| Formula | Space group | Case | Functional | Remark | Result | lab value |
|---|---|---|---|---|---|---|
| NbN | I4_1md | - | TASK | - | calculated smallest direct gap 0.973 eV | - |
| matlockite-type BaFI | P4/nmm | - | GGA-PBEsol | - | shear modulus (Hill average) 17.22 GPa; Young's modulus (Hill average) 44.15 GPa; elastic constant C11 60.95 GPa; elastic constant C12 25.40 GPa; elastic constant C13 27.23 GPa | C11 55.8 GPa (sound velocities) |
| BiLi2Na | Fm-3m | with the lattice vectors of NaLi2Sb | GGA-PBEsol | - | hole mass (harmonic mean over directions) 0.136 m_e | - |
| zinc-blende ZnTe | - | under uniaxial strain of +2% in the [111] direction | GGA-PBEsol | - | mean electron mass 0.08 electron masses | unstrained ZnTe (F-43m): electron mass 0.13 m_e |
| 4H-Ag | - | at a pressure of 5 GPa | DFT-LDA | - | volume 16 Å³ per atom | Ag (P63/mmc) at ambient pressure: volume 18.04 Å³/atom (diffraction) |
| D022 Al3Ta | I4/mmm | - | DFT-LDA | - | density of states within about 0.2 eV of the Fermi level 0.149 states/eV per atom; mean Fermi velocity 3.432 10⁵ m/s | - |
| zinc-blende ZnSe | - | -1% (111) biaxial strain | Stillinger-Weber (force field) | - | energy relative to the unstrained cell 1.552 meV/atom; mean in-plane stress, positive in tension -1.097 GPa | - |
| bcc Nb | - | under uniaxial strain of -1% in the [110] direction | EAM (force field) | - | energy relative to the unstrained cell 0.591 meV/atom; uniaxial stress, positive in tension -1.060 GPa | - |
| In2RuLi | Fm-3m | - | GGA-PBEsol | - | bulk modulus 109 GPa | - |
| ZnMgSe2 | P3m1 | - | DFT-LDA | - | energy of formation -0.9 eV per atom | - |
| B19 PtMo | - | - | PET-OMAD-S (machine-learned potential) | - | volume 15 Å³ per atom | - |
| PdRb2F6 | Fm-3m | - | DFT-LDA | - | calculated band gap 2.1 eV | - |
| B1 NaCl | - | - | GGA-PBEsol | without LO-TO splitting | top optical phonon 169 cm⁻¹ | NaCl (Fm-3m): highest zone-centre phonon 164 cm⁻¹ (film, far-infrared transmission) |
| Al5AgMoW | P4/mmm | - | GGA-PBEsol | - | density 7.150 g/cm³; mean distance to the nearest neighbour 2.717 Å; lattice constant a 3.842 Å; lattice constant c 8.223 Å; mean distance from the Ag site to its 12 nearest neighbours 2.755 Å | - |
| NiAs-type MgSe | - | - | GW (G0W0 from PBE) | - | calculated smallest direct gap 3.746 eV | MgSe (zinc blende, F-43m): band gap 4.05 eV (300 K) |
| AlB2-type MoB2 | - | - | GGA-PBEsol | - | density of states within about 0.4 eV of the Fermi level 0.476 states/eV per atom; shear modulus (Hill average) 166.0 GPa; Young's modulus (Hill average) 424.7 GPa; elastic constant C11 606.7 GPa; elastic constant C12 147.7 GPa; elastic constant C13 244.3 GPa | MoB2 (phase not stated): Young's modulus 569 GPa |